[HSE06] ZrSi2C3 (Imm2, No. 44): computed E_g (direct) = 1.115 eV
[r2SCAN] Al8PAs3Sb4 (R3m, No. 160): computed E_g (direct) = 0.801 eV
[r²SCAN+rVV10] nitrogen (P6_3/mmc, No. 194), +4.5% axial strain along [11-20] at fixed cross-section: computed E_g (direct) = 7.356 eV [measured: N2 (Pa-3): optical gap 8.5 eV (film, 6 K, VUV absorption)]
[LDA] CdSiN2 (I-42d, No. 122), at 20 gigapascals: computed E_g (direct) = 2.882 eV
[HSE06] YTlSTe (R3m, No. 160): computed E_g (direct) = 3.030 eV, m_h* (harmonic average over directions) = 0.329 m0, isotropic shear modulus μ (Hill approximation) = 14.51 GPa, polycrystalline Young's modulus (Hill) = 37.12 GPa, single-crystal elastic constant C11 = 64.56 GPa, single-crystal elastic constant C12 = 20.28 GPa
[WC] Sc2GaN3 (I4/mmm, No. 139): computed E_g (direct) = 0.440 eV
[HSE06] BaTiO3 (Amm2), +4.5% shear strain between [010] and [001] (remark: doubtful: the cell may not be fully relaxed): computed E_g (direct) = 3.875 eV [measured: unstrained BaTiO3 (P4mm): smallest direct gap 3.05 eV (298 K, optical absorption)]
[MS-PBEl] RbCuS (I4/mmm, No. 139), I4/mmm starting geometry: computed E_g (direct) = 2.067 eV
[r²SCAN0+SOC] silver selenate (Fddd, No. 70), at the lattice parameters of Ag2SO4: computed E_g (direct) = 3.217 eV
[r2SCAN] magnesium cyanamide (P6_3/mmc, No. 194), at 4.5 gigapascals: computed E_g (direct) = 4.517 eV
[optB88-vdW] AgSnGaF6 (P312, No. 149): computed E_g (direct) = 2.729 eV
[r2SCAN] CsAuZnSe2 (Cmme, No. 67): computed E_g (direct) = 2.316 eV
[GLLB-SC] InAlN2 (R-3m, No. 166), (11-20) in-plane biaxial strain of +1.6%: computed E_g (direct) = 3.158 eV [measured: Al0.5In0.5N (alloy, wurtzite, P63mc): optical gap 2.56 eV (film, sputtered on sapphire, degenerate n-type 10^20-10^21 cm-3, Burstein-Moss shifted)]
[B3PW91] NaCa2PO (P4/mmm, No. 123): computed E_g (direct) = 2.271 eV
[DD-PBE0] barium disulfide (I4/mcm, No. 140): computed E_g (direct) = 2.959 eV
[B1WC] CsRbK2I4 (P2/m, No. 10), at 4 gigapascals: computed E_g (direct) = 5.213 eV
[r2SCAN] Zn2Si2PAs3 (C2): computed E_g (direct) = 1.427 eV
[B3LYP+SOC] β-Ge3N4 (P63/m): computed E_g (direct) = 4.030 eV
[mBJ] Cs5ClI4 (Immm, No. 71), at the lattice parameters of Rb5ClI4: computed E_g (direct) = 5.542 eV
[PBEsol] wolframite-type scandium niobate, -2% uniaxial strain parallel to [001]: computed E_g (direct) = 3.668 eV [measured: ScNbO4 (P2/c): optical gap 4.8 eV (from a fit with excitons, not a Tauc plot, at room temperature, by diffuse reflectance, on a powder)]
[PBE0] Be2Hg4TeSe5 (Cm, No. 8), (001) in-plane biaxial strain of -3%: computed E_g (direct) = 1.683 eV
[vdW-DF3-opt1] RbK4AgSb2 (R-3m, No. 166): computed E_g (direct) = 1.153 eV
[TASK] Rb2NaIrF6 (Fm-3m, No. 225): computed E_g (direct) = 3.288 eV
[HSE06] AgCuHgGeS4 (I-4, No. 82), at the lattice parameters of AgCuHgSnS4: computed E_g (direct) = 0.967 eV
[rVV10] SnPtS2Se2 (C2/m, No. 12): computed E_g (direct) = 0.877 eV
[vdW-DF3-opt2] Mo3WO12 (Cm, No. 8), (001) in-plane biaxial strain of -2.4%: computed E_g (direct) = 0.742 eV
[HSE12] 4H-zinc sulfide (P6_3mc, No. 186): computed E_g (direct) = 3.795 eV [measured: band gap 3.85 eV (4H)]
[PBEsol0] ZnGeSe2 (R3m): computed E_g (direct) = 2.295 eV
[LDA] Mo3S4SeTe (Cm), at 2 GPa: computed E_g (direct) = 1.261 eV
[HSE06] Zn2Cd4SeTe5 (P3m1, No. 156): computed E_g (direct) = 1.352 eV, m_h* (harmonic average over directions) = 0.263 m0
[HSE06] CaMg2NP (P4/mmm, No. 123): computed E_g (direct) = 0.899 eV, median optical transition energy E_med = 4.832 eV
[HSE06] Si3Ge2Sn (P3m1, No. 156), -1.6% uniaxial strain parallel to [0001]: computed E_g (direct) = 0.552 eV, strain energy = 2.979 meV atom⁻¹, uniaxial stress σ (positive in tension) = -2.625 GPa